Calculated properties

At the PET-OMat-S (machine-learned potential) level, potassium bismuth telluride (K₃BiTe₄) (I-43m, cubic) shows a K_0 of 12 GPa.
At the HSE06 level, the Hf-Ti-Ta-Mo compound HfTiTa₈Mo₂ (P-1, triclinic) shows a DOS near E_F (about ±0.4 eV) of 0.907 states/eV per atom and a formation energy referenced to the C2/m phases of TiTa₄Mo and HfTa₄Mo of 5.857 meV/atom.
According to HSE06, SrCuPb (P63/mmc) (remark: doubtful: it relaxed to a cell whose proportions differ from the given one's by over 8%) has a softest optical mode frequency at q = 0 (negative if unstable) of 42.01 cm^-1.
According to HSE06, ε-TiO has a V/N of 10 Å3/atom. Experimentally, TiO (Fm-3m) has a volume of 9.89 Å³/atom (diffraction).
At the r2SCAN+D3(BJ) level, ZnYAsS (R-3m, rhombohedral) (in the YZnPS lattice) shows a mean nearest-neighbour distance of 2.527 Å and a mean bond length between the As site and its 4 nearest neighbours of 2.484 Å.
At the LDA level, NaZr2AsTe2 (R-3m) shows a DOS near E_F (about ±0.2 eV) of 0.305 states/eV per atom.
At the r2SCAN level, FeB-type TiSi (Pnma, orthorhombic) shows a DOS near E_F (about ±0.2 eV) of 0.275 states/eV per atom.
According to LDA, TaCs₂SI₅ (I4mm, tetragonal) has a V/N of 37 Å3/atom.
According to PET-MAD-S 1.6 (machine-learned potential), ruthenium germanide (RuGe₂) (C2/m, monoclinic) (uniaxially strained by -0.5% along [100]) has a softest optical mode frequency at q = 0 (negative if unstable) of 104.0 cm^-1.
At the PBEsol level, thallium palladium mercury iodide (Tl₂PdHgI₆) (C2/m, monoclinic) shows a K_0 of 14 GPa.
According to PBEsol, the Ta-Co-Al compound TaCo₂Al (P4/mmm, tetragonal) has a K_0 of 217 GPa.
According to r2SCAN, RbBaBi (P63/mmc) (remark: without LO-TO splitting) has a highest Γ-point phonon frequency of 91 cm^-1.
According to rVV10, hafnium platinum sulfide (HfPtS₄) (P-3m1, trigonal) (biaxially strained by -1% in the (0001) plane) has a V/N of 21 Å3/atom.
At the HSE06 level, Zn₂CdMgSe₂S₂ (C2, monoclinic) (biaxially strained by -1.5% in the (001) plane) shows a calculated bandgap energy of 2.7 eV.
According to PBEsol, ordered Mg₀.₅Zn₀.₅Te (R3m, rhombohedral) (biaxially strained by -0.75% in the (0001) plane) has a V/N of 30 Å3/atom.
According to HSE06+D3, BeZnI4 (I222) has a unit cell dimension a of 6.228 Å, a lattice parameter b of 6.417 Å, a lattice parameter c of 11.66 Å, a ρ_calc of 4.149 g/cm3, a mean nearest-neighbour distance of 2.459 Å and an average bond length from I to its 2 closest atoms of 2.524 Å.
According to PET-MAD-S 1.6 (machine-learned potential), Mg₂Pb₃Se₂Te₃ (Imm2, orthorhombic) has a softest optical mode frequency at q = 0 (negative if unstable) of -110.7 cm^-1.
At the PBEsol level, copper zirconium phosphide (Cu₂ZrP₂) (P-3m1, trigonal) shows a DOS near E_F (about ±0.2 eV) of 0.148 states/eV per atom.
According to LDA, the Sc-Co-Zn compound ScCo₄Zn (F-43m, cubic) (uniaxially strained by +4.5% along [111]) has a total magnetic moment per atom of 0.7 μB/atom.
At the PBEsol level, the Ba-Au-In compound BaAuIn₃ (I4mm, tetragonal) (biaxially strained by -1% in the (110) plane) shows a calculated bandgap energy of 0.0 eV.
According to r2SCAN, the In-Sn-Bi compound InSnBi (F-43m, cubic) (in the AgSnBi lattice) has a DOS near E_F (about ±0.2 eV) of 0.541 states/eV per atom and a Fermi velocity averaged over the Fermi surface of 11.92 10⁵ m/s.
According to PBEsol, AlIn₃As₃P (R3m, rhombohedral) (remark: doubtful) has a κ_L,c(300 K) of 10.44 W/mK.
At the r2SCAN level, ordered Sn₀.₁Ge₀.₉ (Imm2, orthorhombic) shows a DOS near E_F (about ±0.4 eV) of 0.027 states/eV per atom.
At the HSE06 level, cesium silver iodide (Cs₃Ag₂I) (P4/mmm, tetragonal) shows a V/N of 49 Å3/atom.
At the OFR2 level, Mo (Fddd, orthorhombic) shows a DOS near E_F (about ±0.2 eV) of 0.729 states/eV per atom and a Fermi velocity averaged over the Fermi surface of 5.079 10⁵ m/s.
According to HSE06, In3Al2P3As2 (Imm2) has a calculated bandgap energy of 1.6 eV.
At the HSE06 level, the Mg-Ga compound MgGa₅ (P-62m, hexagonal) shows a formation energy of 0.0 eV atom⁻¹.
At the PBEsol level, Nb2Fe (P-3m1) shows a softest optical mode frequency at q = 0 (negative if unstable) of 171.5 cm^-1.
According to B3LYP, magnesium potassium zinc hydride (MgK₂ZnH₆) (Fm-3m, cubic) has a V/N of 12 Å3/atom.
At the r2SCAN level, ScRh2PtB (P4/mmm) shows a unit cell dimension a of 4.127 Å, a lattice parameter c of 4.124 Å, a ρ_calc of 10.80 g/cm3, a mean nearest-neighbour distance of 2.233 Å and an average bond length from Pt to its 2 closest atoms of 2.062 Å.
At the RPA@PBEsol level, the Fe-Rh-Ni compound FeRhNi (I4mm, tetragonal) (remark: doubtful: it includes the strain energy of another functional's geometry) shows a formation energy of 0.0 eV atom⁻¹.
According to optB88-vdW, Pd3Al2 (I4/mmm) has a DOS near E_F (about ±0.2 eV) of 0.317 states/eV per atom.